Calculated properties

At the SCAN level, ordered Sc₀.₂₅In₀.₇₅N (Pm3̄m, #221) (ε_biax = -4.5% in the (001) plane, all other strains zero) shows a strain energy per atom of 87.25 meV/atom and an average in-plane stress (σxx + σyy)/2 (tensile > 0) of -28.11 GPa.
At the DFT-r2SCAN level, Zr2CS MAX phase (P63/mmc) (+1.2% biaxial strain in the (11-20) plane) shows an average volume per atom of 16 Å3/atom. When unstrained Zr2CS (P63/mmc) is measured, the volume is 15.12 Å³/atom (diffraction).
At the DFT-PBE level, a freestanding sheet of ZrNBr shows a softest optical mode frequency at q = 0 (negative if unstable) of 42.91 cm⁻¹.
At the PBE+U level, NaFe₂F₇ (sodium iron fluoride) (Cmmm, #65) shows a highest spin moment of any atom of 4.410 μ_B.
At the DFT-r2SCAN level, MnRuO₃ (manganese ruthenium oxide) (R3c, #161) (remark: doubtful: it includes the strain energy of another functional's geometry) shows a ΔEf of -1.5 eV atom⁻¹.
At the PBE+D3(BJ) level, ordered SnS₁.₅Se₀.₅ (P3̄m1, #164) (lattice fixed to that of Mo₂S₃Se) shows a DOS near EF (about ±0.4 eV) of 0.481 states/eV per atom.
At the DFT-r2SCAN level, WN₂ (tungsten nitride) (P6̄m2, #187) (-1% [11̄00] uniaxial strain) shows a strain energy per atom of 1.627 meV/atom and a uniaxial stress (+ tensile, − compressive) of -5.495 GPa.
According to DFT (LDA), Hg2SSe (R3m) has a K0 of 62 GPa.
According to PBE+U, Sr₂CoTeO₆ (P2₁/c, #14) has a ΔEf of -2.3 eV atom⁻¹.
According to DFT-PBEsol, HgBe₃S₃Se (P3m1, #156) has an elastic constant C13 of 43.69 GPa, an elastic constant C33 of 195.7 GPa, an elastic constant C44 of 35.76 GPa, a ν (Hill average) of 0.274, a polycrystalline longitudinal sound velocity of 5.258 km/s and a shear sound speed (polycrystalline) of 2.935 km/s.
At the DFT (LDA) level, WReTe4 (P-6m2) shows a DOS near EF (about ±0.2 eV) of 0.621 states/eV per atom and a highest spin moment of any atom of 0.000 μ_B.
At the DFT-PBEsol level, Ba₂SrZr₃O₉ (barium strontium zirconium oxide) (P4/mmm, #123) (lattice fixed to that of Ba₂SrTi₃O₉) shows a ⟨dNN⟩ of 2.134 Å and a mean distance between the zirconium site and the 6 closest atoms of 1.978 Å.
At the DFT-PBEsol level, PbSnHf₂O₆ (lead tin hafnium oxide) (P4/mmm, #123) (remark: doubtful) shows a ⟨dNN⟩ of 2.218 Å, a c of 8.202 Å and a mean distance between the hafnium site and the 6 closest atoms of 2.050 Å.
At the DFT-PBEsol level, HfZrVN₃ (hafnium zirconium vanadium nitride) (Imm2, #44) (ε_biax = +2% in the (001) plane, all other strains zero) shows a calculated band gap of 0.0 eV.
At the RPBE level, Lu₂ScMg₉ intermetallic (P3̄m1, #164) shows a softest optical mode frequency at q = 0 (negative if unstable) of 54.64 cm⁻¹.
According to r2SCAN+rVV10, GaBNAs (P6̄m2, #187) (1 GPa) (remark: doubtful: the gap is so narrow that the bands may be crossed or inverted) has a calculated minimum direct energy gap of 0.066 eV.
According to PET-OMAD-S+D3(BJ) (machine-learned potential), ordered MoSe₁.₅Te₀.₅ (P3m1, #156) (under biaxial strain of -1% in the (0001) plane) has a softest optical mode frequency at q = 0 (negative if unstable) of 33.55 cm⁻¹.
According to DFT-PBE, MgY₂Te₄ (magnesium yttrium telluride) (P6̄m2, #187) has a crystal density of 4.144 g/cm^3, a ⟨dNN⟩ of 2.883 Å, a unit-cell parameter a of 5.222 Å, a c of 12.09 Å and a mean distance between the Te site and its first-shell neighbors of 3.008 Å.
At the DFT-PBEsol level, Ga3AlO6 (Cm) shows an average volume per atom of 10 Å3/atom.
According to DFT-PBE, Mg₂HgZnO₄ (magnesium mercury zinc oxide) (I4mm, #107) has a crystal density of 6.656 g/cm^3, a ⟨dNN⟩ of 2.071 Å, a unit-cell parameter a of 4.226 Å and a c of 21.16 Å.
At the DFT (LDA) level, ScGe₂SbTe₅ (P3m1, #156) (ε_biax = +1% in the (101̄0) plane, all other strains zero) shows a calculated band gap of 0.4 eV.
At the DFT-PBEsol level, LaAlO3 (Imma) shows a crystal density of 6.583 g/cm^3, a ⟨dNN⟩ of 2.010 Å, a unit-cell parameter a of 5.339 Å, a cell length b of 7.539 Å, a c of 5.362 Å and a mean distance between the aluminum site and the 6 closest atoms of 1.899 Å. In the lab, LaAlO3 (rhombohedral perovskite, R-3c) shows a density of 6.51 g/cm³.
According to DFT-PBE, Hg₂Bi intermetallic (P6/mmm, #191) has a crystal density of 12.05 g/cm^3, a ⟨dNN⟩ of 3.187 Å, a unit-cell parameter a of 5.515 Å, a c of 3.192 Å and a mean distance between the mercury site and the 11 closest atoms of 3.391 Å.
According to DFT-PBE, C (Fd-3m) (remark: without LO-TO splitting) has a highest optical phonon frequency at Γ of 1308 cm⁻¹. As measured, it has a highest zone-centre phonon of 1333 cm⁻¹ (diamond, single crystal, confocal micro-Raman).